Within MACE-MPA-0 (machine-learned potential), the neutral Si(Ge) defect (site 4 of 7) in Sn3Ge7Si6 (R3m, no. 160) (relative to the pure elements, supercell of 48 atoms) is found to have a formation energy of 0.1 eV. A neutral B interstitial in Co7Al (Fm-3m) (32-atom cell) was studied in SCAN+rVV10 (remark: doubtful), where its total magnetic moment per cell equals 42.47 Bohr magnetons. The Zn(Ir) defect in IrMo3 (Pm-3n, no. 223) (on 1 of 8 sublattice sites) was studied in PBEsol, where its substitution energy E_sub equals 0.4 eV. The neutral O(i) defect in Ga6N5As (Cm, no. 8) (24 atoms per supercell) was studied in v2-sregTM, where its average DOS within approximately ±0.4 eV of the Fermi level equals 0.029 states/eV per atom. The (110) surface of LuCrO4 (I41/amd) (4.9 Å film) was studied in r²SCAN, where its mean nearest-neighbour distance equals 1.773 Å, its height difference between the highest and lowest nuclei in the film equals 4.453 Å and its shortest interatomic distance d_min equals 1.653 Å. Within vdW-DF2, Pt4WMo3 (Fmm2, no. 42) is found to have an average volume per atom of 17 Å^3/atom. GaAlFe6Si4 (P6/mmm, no. 191) was studied in r²SCAN, where its compression modulus equals 150 GPa. Within r²SCAN, P substituting for C in Hf2Nb2CN2 (C2) (1 in 5) is found to have an average DOS within approximately ±0.4 eV of the Fermi level of 0.406 states/eV per atom. AlIn2NAs2 (11-20) (P3m1, no. 156) (d_slab = 7.9 Å) was studied in HSE06, where its computed Eg equals 1.2 eV. Mg substituting for Ni in 2H-BaNiO3 (P63/mmc) (1 in 6) was studied in r²SCAN, where its unit-cell parameter a equals 5.647 Å, its lattice constant c equals 4.847 Å, its mean dopant-site bond length (CN = 6) equals 2.047 Å and its relative change in mean atomic volume equals 1.321 %. Experiment gives bulk Nb2BaO6 (C2221) a band gap of 3.77 eV (powder, diffuse reflectance). Within HSE06, Nb2BaO6 (100) (Pbam, no. 55) (d_slab = 12.1 Å) is found to have a computed minimum direct band gap of 4.522 eV. When bulk InTe (tetragonal TlSe-type, I4/mcm) is measured, the band gap is 0.4 eV (77 K, scanning tunnelling spectroscopy). InTe (101) (I4/mcm, no. 140) (d_slab = 8.1 Å) was studied in MS2, where its computed minimum direct band gap equals 0.577 eV.